{"compound": "CO2", "space_group": "R-3m", "method": "MACE-MPA-0+D3(BJ) (machine-learned potential)", "volume [Å³ per atom]": 17.9, "observed": "CO2 (Pa-3): volume 14.82 Å³/atom (150 K, diffraction)"}